Calculated properties

Q: What does MACE-MPA-0+D3(BJ) (machine-learned potential) give for cubic Ba₂TiPbO₆ (space group Fm3̄m)?
A: The Hill shear modulus is 76.96 GPa, the E_VRH is 194.3 GPa, the elastic stiffness coefficient c11 is 241.5 GPa, the elastic stiffness coefficient c12 is 83.51 GPa and the elastic stiffness coefficient c44 is 75.64 GPa.

Q: What does rigid-ion Morse (force field) give for theta-Al₂O₃ (space group C2/m) (under 5 GPa)?
A: The mean atomic volume is 9 Å³/atom.
In the lab, Al2O3 (C2/m) at ambient pressure shows a volume of 9.37 Å³/atom (diffraction).

Task: estimate the GGA-PBE result for B2 AlRu (space group Pm-3m).
Answer: mean density of states in a window of roughly ±0.2 eV centred on EF 0.813 states/eV per atom and Fermi velocity averaged over the Fermi surface 5.455 10⁵ m/s

Task: estimate the GGA-PBE result for Cd2AgBiO4 (space group Pmc21).
Answer: electron band mass 0.69 m0

Q: What does SevenNet-0 (machine-learned potential) give for monoclinic Ti₄PtZn (space group C2/m)?
A: The K0 is 133 GPa.

Task: estimate the PET-OMat-S (machine-learned potential) result for rhombohedral TaNbCN (space group R3m) (+1.5% biaxial strain parallel to (112̄0)).
Answer: mean atomic volume 11 Å³/atom

Q: What does MACE-MPA-0 (machine-learned potential) give for tetragonal Sr₂TiMnO₆ (space group P4/mmm) (P4/mmm-ordered, unlike-pair fraction 67%)?
A: The ΔE vs. Fm3̄m order is 15.20 meV atom⁻¹.

Q: What does GGA-PBE give for rhombohedral Co₃SeSn₂S (space group R3m)?
A: The calculated band gap Eg is 0.0 eV.

Task: estimate the r2SCAN+D3(BJ) result for orthorhombic LiLa₄AuO₈ (space group Cmmm) (+4.5% [001] uniaxial strain).
Answer: electron band mass 1.23 m0

Q: What does PBE0@PBE give for rhombohedral ZnCdGe₂O₆ (space group R3) (under 10 GPa)?
A: The calculated minimum direct band gap is 4.934 eV.

Task: estimate the PET-OMat-S (machine-learned potential) result for rhombohedral Y₂Sc₂InN₅ (space group R3m) (-4.5% biaxial strain parallel to (112̄0)).
Answer: mean atomic volume 12 Å³/atom

Task: estimate the r2SCAN+D3(BJ) result for trigonal AlB₃N₂P₂ (space group P3m1) (+1.2% biaxial strain parallel to (0001)).
Answer: lattice parameter a 2.635 Å, length of lattice vector c 14.75 Å, mass per unit volume 2.796 g/cc, nearest-neighbor distance averaged over all atoms 1.850 Å, shortest P nearest-neighbour distance 2.016 Å and maximum distance from P to its first-shell neighbors 2.049 Å

Task: estimate the rev-vdW-DF2 result for tetragonal CuSn₃O₄ (space group P4mm) (keeping the CdSn₃O₄ lattice).
Answer: nearest-neighbor distance averaged over all atoms 2.162 Å and ⟨d⟩ from the Cu site to its 4 NNs 1.986 Å

Q: What does rVV10 give for monoclinic ZrSSe (space group Cm)?
A: The mass per unit volume is 4.543 g/cc, the nearest-neighbor distance averaged over all atoms is 2.625 Å, the lattice parameter a is 12.07 Å, the b is 7.522 Å, the length of lattice vector c is 6.513 Å and the cell angle beta (conventional cell) is 90.42 deg.

Task: estimate the PET-OMAD-S (machine-learned potential) result for monoclinic Ga₃AlSb₄ (space group Pm).
Answer: mean atomic volume 29 Å³/atom

Task: estimate the LDA result for HfPtSe4 (space group C2/m).
Answer: mean atomic volume 22 Å³/atom

Task: estimate the r2SCAN+D3(BJ)-ATM result for α-Ti (space group P63/mmc).
Answer: mean density of states in a window of roughly ±0.2 eV centred on EF 0.889 states/eV per atom, Fermi velocity averaged over the Fermi surface 3.187 10⁵ m/s and energy relative to bcc -135.0 meV atom⁻¹

Q: What does GGA-PBEsol give for tetragonal Mn₃Co₂Ni (space group P4/mmm) (+1.6% biaxial strain parallel to (001))?
A: The mean density of states in a window of roughly ±0.2 eV centred on EF is 0.859 states/eV per atom, the spin polarization P close to the Fermi level is 55.47 %, the largest on-site spin moment is 3.083 μ_B, the E_strained − E_unstrained is 5.298 meV atom⁻¹ and the ⟨σ∥⟩ (tension positive) is 4.694 GPa.

Task: estimate the GGA-PBEsol result for cubic BaSnO₃ (space group Pm3̄m).
Answer: min. optical phonon freq. at Γ (imag. as negative) 121.3 cm-1, average ε∞ 5.011, directionally averaged long-wavelength refractive index 2.239 and optical birefringence (extraordinary minus ordinary) 0.000
As measured, BaSnO3 (Pm-3m) has an electronic permittivity of 3.39 (single crystal, 298 K, melt-grown, ellipsometry) and a refractive index of 2.35 (cubic perovskite, single crystal, at 355 nm).

Q: What does GFN1-xTB (tight binding) give for rhombohedral C (space group R3̄m) (-1% biaxial strain parallel to (0001))?
A: The mean atomic volume is 9 Å³/atom.
In experiments on unstrained C (Fd-3m), the volume is 5.67 Å³/atom (323 K, diffraction).

Task: estimate the GGA-PBE result for rhombohedral Ru₄Ge₃C (space group R3) (+1% [0001] uniaxial strain) (remark: without LO-TO splitting).
Answer: highest phonon wavenumber at q = 0 (without LO–TO splitting) 580 cm-1

Q: What does LDA give for orthorhombic NbWCN (space group Pmn2₁)?
A: The mean atomic volume is 10 Å³/atom.

Task: estimate the r²SCAN result for an atomically thin sheet of ReSSe.
Answer: mean density of states in a window of roughly ±0.2 eV centred on EF 1.008 states/eV per atom and mean in-plane stiffness (2D Young's modulus) 40.95 N/m

Task: estimate the PBE0@PBE result for cubic perovskite TlCaF₃.
Answer: calculated band gap Eg 6.6 eV

Task: estimate the GGA-PBEsol result for MoP (space group I41md).
Answer: enthalpy of formation -0.7 eV atom⁻¹

Q: What does rev-vdW-DF2 give for monoclinic MoVSn₂Se₈ (space group P2/m) (under 6 GPa)?
A: The mean density of states in a window of roughly ±0.4 eV centred on EF is 0.544 states/eV per atom.

Q: What does GGA-PBEsol give for rhombohedral Ta₃CP₂ (space group R32)?
A: The mean atomic volume is 14 Å³/atom.

Task: estimate the GGA-PBEsol result for sinoite (Si₂N₂O) (+1% [001] uniaxial strain).
Answer: calculated minimum direct band gap 4.863 eV

Q: What does PET-OMAD-S (machine-learned potential) give for orthorhombic ZrVSi₂ (space group Pmmm)?
A: The Hill shear modulus is 58.69 GPa, the E_VRH is 154.6 GPa, the Voigt-Reuss-Hill Poisson ratio ν_VRH is 0.317, the polycrystalline longitudinal sound velocity is 6.326 km/s, the aggregate shear-wave velocity VS is 3.274 km/s and the θD from elastic constants is 442.1 K.

Q: What does GGA-PBE give for monoclinic TiNbGe₂Si₂ (space group C2)?
A: The ⟨d⟩ from the Nb site to its 10 NNs is 2.761 Å.

Q: What does rSCAN give for tetragonal Sc₄AlN₅ (space group I4/mmm)?
A: The electron band mass is 0.25 m0.

Q: What does r2SCAN+rVV10 give for Sn2OF2 (space group C2/m)?
A: The enthalpy of formation is -2.1 eV atom⁻¹.